Cu6 Ga1 Sn1 (Pmm2) by DFT (r2SCAN) (remark: doubtful: it includes the strain energy of another functional's geometry) -> ΔHf -0.03 eV atom⁻¹
Nb1 O6 Sr2 Ti1 (P4/mmm), -1.6% uniaxial strain parallel to [001] by PET-MAD-S 1.6 (machine-learned potential) -> strain energy Es 3.206 meV per atom, tension-positive uniaxial stress -5.226 GPa
ordered WS1.5Se0.5 (Pmm2) by PBE+rVV10L (remark: doubtful: it includes the strain energy of another functional's geometry) -> ΔHf -0.79 eV atom⁻¹
ordered Sn0.25Ge0.25Si0.5O2 (C2), ε_biax = -2.4% in the (100) plane by rigid-ion Morse (force field) -> atomic volume 18.4 A^3/atom
ordered CsCl0.5Br0.5 (C2/m), ε_biax = +1.6% in the (001) plane by DFT-PBEsol (remark: doubtful) -> hole eff. mass (directional harmonic avg.) 2.298 m_0
Ag1 Cl6 Cs2 Y1 (Fm-3m), ε_biax = -1% in the (001) plane by DFT-PBEsol -> atomic volume 29.2 A^3/atom
rh-diindium trioxide, -2.4% biaxial strain parallel to (0001), zero out-of-plane strain by PBE+D3 -> computed bandgap energy 1.46 eV; vs expt.: unstrained In2O3 (corundum (α), R-3c): optical gap 3.7 eV
dhcp aluminium, ε_biax = +1% in the (0001) plane by MEAM (force field) -> atomic volume 16.8 A^3/atom; vs expt.: unstrained Al (Fm-3m): volume 16.41 Å³/atom (diffraction)
O8 Sc1 Ta2 Y1 (C2) by DFT (LDA) (remark: without LO-TO splitting) -> highest phonon wavenumber at q = 0 (without LO–TO splitting) 817 cm^-1
ordered MoS0.5SeTe0.5 (P2_1/m), +2.4% biaxial strain parallel to (001), zero out-of-plane strain by HSE06@PBE -> computed bandgap energy 1.08 eV
Hf2 La1 Na1 O6 (I-42m), ε_biax = +1% in the (110) plane by DFT (r2SCAN) -> ε⊥ (normal to the (110) plane) -0.561 %
ordered Sn0.1Ge0.7Si0.2 (R3m), ε_biax = +2% in the (0001) plane by revTPSS -> computed bandgap energy 0.00 eV
Cl1 Hg2 P1 (P3m1) by PET-OMat-S (machine-learned potential) (remark: without LO-TO splitting) -> highest phonon wavenumber at q = 0 (without LO–TO splitting) 283 cm^-1
ordered LiTa0.5Nb0.5O3 (C2), +1% uniaxial strain parallel to [010] by DFT-PBE (remark: doubtful) -> CBM effective mass 3.81 m_0
L12-ordered Cu3Ag, ε_biax = -1% in the (001) plane by AM05 -> lowest ω_opt(Γ) (< 0 if imaginary) 146.5 cm^-1
Sn2GeSiO8 (I-4) by DFT-PBEsol -> bulk modulus B 199 GPa
Ge1 Hg1 Mn2 (Pmmm) by DFT-PBE -> atomic volume 15.8 A^3/atom
SrGa2 (P6/mmm), -1.5% uniaxial strain along [1-100] by optB88-vdW -> atomic volume 26.1 A^3/atom
ordered In0.5Al0.5As0.5Sb0.5 (P3m1), ε_biax = -0.75% in the (10-10) plane by SevenNet-0 (machine-learned potential) -> lowest ω_opt(Γ) (< 0 if imaginary) 54.58 cm^-1
Al1 B3 Ga2 N6 (Amm2) by PBE+D3(BJ) -> atomic volume 11.4 A^3/atom
W2TiVO8 (Immm), +2.4% biaxial strain in the (001) plane, other dimensions held by hybrid DFT (HSE06) (remark: not the ground state) -> computed bandgap energy 0.00 eV
MgSiN2 (P3m1), +1% biaxial strain in the (0001) plane by hybrid DFT (HSE06) -> computed bandgap energy 2.62 eV; vs expt.: unstrained MgSiN2 (Pna21): band gap 5.6 eV (X-ray emission and absorption)
Ga3AlP4 (Cm) by HSE06@PBE -> computed minimum direct band gap 2.143 eV
CsCl-type MgAg by SevenNet-l3i5 (machine-learned potential) -> bulk modulus B 63 GPa; vs expt.: bulk modulus 67.6 GPa (beta', single crystal, 150 K, from single-crystal elastic constants)
CoCuSi2As2 (R3m) by DFT-PBEsol -> D(E) averaged from about 0.2 eV below to about 0.2 eV above EF 0.552 states/eV per atom
Ca3 Co1 Cr1 O6 (R-3c) by PBE+U -> ΔHf -2.62 eV atom⁻¹
ordered ZnSe0.2Te0.8 (R3m) by DFT-PBEsol -> ΔHf -0.44 eV atom⁻¹
Cd6 S3 Se1 Te2 (P3m1) by DFT (LDA) -> atomic volume 27.4 A^3/atom
Cu1 O1 Sc1 Se1 (Pmm2), fixed ScCuOTe cell by PBE0 -> computed bandgap energy 1.65 eV
C1 Nb1 Si1 (Fdd2), pressurized to 1.5 GPa by DFT-PBE -> computed bandgap energy 0.00 eV
zinc-blende SiGe (F-43m) by MACE-MPA-0 (machine-learned potential) -> VRH shear modulus G 42.90 GPa, polycrystalline Young's modulus (Hill) 108.1 GPa, ΔE relative to I-4m2 19.65 meV per atom
ordered Sn0.125Si0.875C (Pm) by GFN1-xTB (tight binding) -> hole eff. mass (directional harmonic avg.) 1.123 m_0